According to PBEsol, the (010) surface of Ca2N2S (No. 15) (3.9 Å thick layer) (remark: doubtful: the gap is so narrow that the bands may be crossed or inverted) has a calculated minimum direct band gap of 0.159 eV. According to HSE06, the (11-20) surface of BaSrPt (No. 156) (4.4 Å thick layer) (remark: doubtful: the gap is so narrow that the bands may be crossed or inverted) has a calculated minimum direct band gap of 0.330 eV. According to r²SCAN, the (010) surface of BeCdHgTe3 (No. 8) (10.9 Å thick layer) has a calculated minimum direct band gap of 1.652 eV. According to r²SCAN, the (010) surface of MgCd3SSe3 (Cm) (8.5 Å film) has a calculated minimum direct band gap of 2.353 eV. According to HISS, the (110) surface of monoclinic ZrO2 (P21/c) (3.6 Å film) has a calculated minimum direct band gap of 6.207 eV. As measured, bulk ZrO2 (monoclinic, P21/c) has a smallest direct gap of 5.3 eV (electron energy loss spectroscopy). At the HSE12 level, SrGaSiH (P3m1) shows a calculated minimum direct band gap of 1.940 eV. At the SOGGA level, the (110) surface of CsClF (No. 139) (6.0 Å thick layer) shows a calculated minimum direct band gap of 3.324 eV. According to HSE06, the (010) surface of Sr2ScSbO6 (P21/c) (11.4 Å film) has a calculated minimum direct band gap of 3.983 eV. At the PBEsol level, the (100) surface of Ca2MgPAs (No. 36) (8.4 Å thick layer) shows a calculated minimum direct band gap of 0.698 eV. According to HSE06, the (010) surface of Cs2Se (No. 43) (4.8 Å thick layer) has a calculated minimum direct band gap of 2.520 eV. At the mTASK level, the (001) surface of MgTiO3 (No. 2) (10.1 Å thick layer) shows a calculated minimum direct band gap of 4.874 eV. As measured, bulk MgTiO3 (R-3) has a band gap of 3.7 eV (298 K). At the HSE06 level, the (010) surface of CdSnAsSb (No. 9) (17.9 Å thick layer) shows a calculated minimum direct band gap of 0.842 eV. According to HISS+SOC, the (110) surface of InGa2Sb3 (No. 36) (8.6 Å thick layer) has a calculated minimum direct band gap of 1.756 eV. According to HSE06, Pb4SnSe5 (No. 12) has a calculated minimum direct band gap of 0.517 eV. At the HSE06+D3 level, a freestanding sheet of SnPt3S8 (No. 10) (thickness of 3 layers) shows a calculated minimum direct band gap of 2.337 eV. At the PBEsol level, ScNbPt2Sn2 (Pmn21) shows a calculated minimum direct band gap of 0.878 eV.